| crystal | space group | case | functional | remark | result | observed |
|---|---|---|---|---|---|---|
| Cu₂CdSiSe₃Te | Cm, monoclinic | - | PBEsol | - | cell volume per atom 23.3 Å^3/atom | - |
| Li₂Ta₂SeTe₃ | P3m1, trigonal | - | PBEsol | - | C13 35.70 GPa; C33 85.68 GPa; C44 35.58 GPa; polycrystalline Poisson's ratio ν (Hill average) 0.229; aggregate compressional wave velocity V_P 3.689 km/s; transverse sound velocity v_t of the polycrystalline aggregate 2.187 km/s | - |
| alpha-NiMoO₄ | C2/m, monoclinic | - | r²SCAN | doubtful | hole conductivity effective mass (directional harmonic mean) 2.729 m_0 | - |
| MgZn₃SeSTe₂ | Cm, monoclinic | - | GW (G0W0@r2SCAN) | - | calculated band gap 2.61 eV | - |
| Ti2CoPtSi2 | R3m | - | LDA | doubtful: it includes the strain energy of another functional's geometry | formation energy per atom -0.54 eV per atom | - |
| Ga₄Al₃As₇ | C2, monoclinic | ordered C2 structure with 48% unlike-atom pairs | GFN1-xTB (tight binding) | - | relative energy taking the C2 atomic ordering with 62% unlike-species pairs as zero 5.622 meV per atom | - |
| B2 TiPt | Pm-3m | - | r²SCAN | - | formation energy per atom -0.84 eV per atom | - |
| Ca₂NbIrO₆ | Fm3̄m, cubic | - | SevenNet-l3i5 (machine-learned potential) | without LO-TO splitting | highest-frequency Γ mode without LO–TO splitting 841 cm^-1 | - |
| LiAgAl2Se4 | I-4 | on the lattice of LiAgGa2Se4 | HSE06 | - | calculated band gap 3.08 eV | - |
| URuGa₅ | P4/mmm, tetragonal | - | PBEsol | not the ground state | cell volume per atom 17.5 Å^3/atom | - |
| S | P21/c | at 4 GPa | r2SCAN+D3(BJ) | doubtful | unit cell dimension b 7.388 angstrom | S (P21/c): a = 9.68, b = 7.641, c = 9.409 Å (163 K, X-ray structure analysis, on the paper's own axes) |
| GeSi₁₃ | Cm, monoclinic | pressurized to 1 GPa | PBEsol | - | hole conductivity effective mass (directional harmonic mean) 0.212 m_0 | - |